Formula; Symmetry; Case; Method; Result; observed
LiSrCu; C2/m; (201) surface; r2SCAN; surface energy γ 0.43 J m⁻²; -
La-Rh-Ga compound LaRhGa4; Cmcm; (130) facet; r2SCAN; work function Φ 4.00 eV; -
ZrSeS; P3m1; -; r²SCAN+rVV10; "indirect exciton binding energy including ionic screening 0.0108 eV; lowest exciton binding energy including phonon screening 0.0108 eV; ground-state exciton radius with lattice screening 25.1 Å; relative reduction in binding energy of the lowest exciton (direct or indirect) due to ionic screening 78 %; energy below which phonons contribute 90% of the ionic screening 40 meV"; -
SrS2; I4/mcm; -; r2SCAN; magnetic moment per atom 0.00 Bohr magnetons per atom; -
strontium tantalum niobium oxide (Sr2TaNb4O9); P4/mmm; -; r²SCAN+rVV10; "width of the transparency window above the lowest plasmon 0.00 eV; photon-energy span of the hyperbolic band 0.49 eV; C* value in CIELAB colour space 21; L* 67; colour coordinate a* -12; b* value 17"; -
terbium zinc antimonide (Tb5Zn2Sb); I4/mcm; -; r2SCAN; "rigidity modulus 33 GPa; Young's modulus 84 GPa"; -
Ca-Cu-Ga compound Ca2Cu2Ga; Immm; -; r2SCAN; formation energy per atom -0.30 eV per atom; -
cesium tin selenide (Cs2SnSe3); C2/m; -; r2SCAN; magnetic moment per atom 0.00 Bohr magnetons per atom; -
Ca-Ir-Sn compound CaIrSn; P4/nmm; -; r²SCAN+rVV10; "a-axis plasma energy ħω_p 3.61 eV; plasma energy along the b direction 3.61 eV; plasma energy along the c direction 2.90 eV; max. eigenvalue of the ω_p tensor 3.61 eV"; -
Ca2Fe2N3; C2/m; (100) surface; r2SCAN; work function Φ 3.44 eV; -
La-Rh-Sn compound La3RhSn; Pnma; (101) facet; r2SCAN; surface energy γ 0.79 J m⁻²; -
lanthanum ditelluride (LaTe2); Pma2; -; r²SCAN+rVV10; volume 32.0 Å3/atom; LaTe2 (P4/nmm): volume = 31.74 Å³/atom (diffraction)